First-principles data

1. monoclinic Ta₆Ti₂Zr (space group #12): HISS mean atomic volume 18.5 Å^3/atom
2. orthorhombic GaInHf₄ (space group #65), uniaxially strained by -1.2% along [010]: SCAN+rVV10 DOS near E_F (about ±0.2 eV) 0.394 states/eV per atom
3. Ca2SnO4 (space group Fddd): SG4 mean atomic volume 15.2 Å^3/atom [observed: Ca2SnO4 (Pbam): volume = 13.02 Å³/atom (diffraction)]
4. tetragonal Nb₂Ta₅ (space group #139): GGA-PBEsol mean atomic volume 17.6 Å^3/atom
5. tetragonal TiW₃Ta₂C₆ (space group #99): GGA-PBEsol mean atomic volume 10.4 Å^3/atom
6. alpha-TeO₂ (space group #92), +3% biaxial strain in (001), no Poisson relaxation: HSE photon energy at which the absorption coefficient reaches 10 μm⁻¹ 4.567 eV, power reflection coefficient at 589 nm 12.86 %, refractive index n (λ = 589 nm) 2.118, imaginary part of the refractive index at 589 nm 0.000, refractive index n (λ = 193 nm) 1.872, imaginary part of the refractive index at 193 nm 1.207 [observed: unstrained TeO2 (P41212): refractive index = 2.35]
7. cubic CuZn₃Se₄ (space group #215): LDA enthalpy of formation -0.49 eV/atom
8. rhombohedral TbNaTe₂ (space group #166): PBEsol+SOC magnetic moment per atom 1.47 Bohr magnetons per atom
9. monoclinic TiSb₃P (space group #6), uniaxially strained by +2% along [010]: LDA mean atomic volume 23.0 Å^3/atom
10. tetragonal Ga₇Pt₂Sc (space group #139), (110) plane strained biaxially by -2.4%: r²SCAN strain along the (110) plane normal 3.248 %
11. 36H-SiC, (0001) plane strained biaxially by +1%: GGA-PBEsol lattice constant a 3.110 Å, unit-cell edge length c 90.45 Å, crystal density 3.164 g/cm^3, mean NN distance 1.892 Å, minimum first-shell distance around Si 1.890 Å, longest center-to-vertex distance in the Si coordination polyhedron 1.901 Å [observed: unstrained SiC (P3m1): a = 3.078, c = 90.65 Å (diffraction); unstrained SiC (phase not stated): density = 3.2 g/cm³ (fibre)]
12. AgCuO2 (space group P21/c): TASK (remark: doubtful: the gap is so narrow that the bands may be crossed or inverted) calculated lowest direct bandgap 0.374 eV